DFT results

Q: What does PBEsol give for ZnSiN2 [R3m] (at 5 GPa)?
A: The conduction-band effective mass is 0.24 m0.

Task: estimate the PBE+D3(BJ) result for trigonal Mo2SSe2Te [P3m1] (-1.6% biaxial strain parallel to (0001)).
Answer: strain energy 7.538 meV/atom and avg. in-plane stress (+ = tension) -3.718 GPa

Task: estimate the r2SCAN result for monoclinic LiFeSb2O7 [C2].
Answer: highest spin moment of any atom 4.130 μB

Q: What does PBE+D3(BJ) give for trigonal SnMoTeO8 [P3m1] (remark: doubtful)?
A: The direction-averaged hole mass mh (harmonic mean) is 3.457 m0.

Experimentally, CaZn2Sb2 (P-3m1) has a volume of 25.50 Å³/atom (diffraction).
Task: estimate the PBE result for trigonal CaZn2Sb2 [P-3m1].
Answer: atomic volume 26.4 Å^3/atom

Task: estimate the PBE result for SiO2 [P6222] (+0.5% uniaxial strain along [1-100]).
Answer: strain energy 0.129 meV/atom and stress along the uniaxial loading direction (positive for tension) 0.624 GPa

Experimentally, Mg0.5Zn0.5O (alloy) has a band gap of 4.5 eV (film).
Task: estimate the SCAN result for tetragonal ordered Mg0.5Zn0.5O [P-4m2] ((001) plane strained biaxially by +2%, remaining dimensions unchanged).
Answer: calculated VBM–CBM gap 2.35 eV

Task: estimate the MACE-MPA-0 (machine-learned potential) result for tetragonal NbSi3C4 [P-4m2].
Answer: atomic volume 11.4 Å^3/atom

Task: estimate the LDA result for orthorhombic ScTaH2 [Pmmm] (+1.5% biaxial strain parallel to (001)).
Answer: electronic density of states near the Fermi level (within about 0.2 eV) 0.425 states/eV per atom and Fermi velocity averaged over the Fermi surface 3.410 10⁵ m/s

Q: What does PET-OMat-S (machine-learned potential) give for trigonal MgZnPI [P3m1] (-0.8% biaxial strain parallel to (0001)) (remark: without LO-TO splitting)?
A: The highest Γ-point phonon frequency is 382 cm^-1.

Task: estimate the PBE result for LaPbAlNbO6 [F-43m] (-1% biaxial strain in the (111) plane).
Answer: atomic volume 12.2 Å^3/atom

Task: estimate the r2SCAN result for SnSi5C6 [P3m1] (+0.75% biaxial strain in the (10-10) plane).
Answer: unit cell dimension c 15.71 angstrom, ρ 4.030 g cm⁻³, average nearest-neighbor distance ⟨dNN⟩ 1.907 angstrom, shortest Si nearest-neighbour distance 1.849 angstrom, distance from Si to its farthest first-shell neighbor 1.937 angstrom and lattice strain perpendicular to the (10-10) planes -0.252 %

Q: What does HSE06@PBE give for rhombohedral ordered In0.5Al1.5O3 [R3] (+2% biaxial strain parallel to (0001))?
A: The calculated VBM–CBM gap is 5.09 eV.

Q: What does PW91 give for orthorhombic ordered Sc0.75Al0.25N [Cmmm]?
A: The direction-averaged hole mass mh (harmonic mean) is 0.330 m0.

Task: estimate the PBEsol result for Lu2Pb2O7 [C2/m].
Answer: Voigt–Reuss–Hill shear modulus 23.76 GPa, Young's modulus (Voigt–Reuss–Hill average) 65.88 GPa, Hill-averaged Poisson ratio 0.387, isotropic aggregate VP 4.010 km s⁻¹ and polycrystalline transverse sound velocity 1.724 km s⁻¹

Q: What does PBEsol give for monoclinic Co2PdNiGe4 [Pm] (+2% strain along [010], no Poisson relaxation)?
A: The average nearest-neighbor distance ⟨dNN⟩ is 2.358 angstrom, the shortest Ni nearest-neighbour distance is 2.369 angstrom and the distance from Ni to its farthest first-shell neighbor is 2.906 angstrom.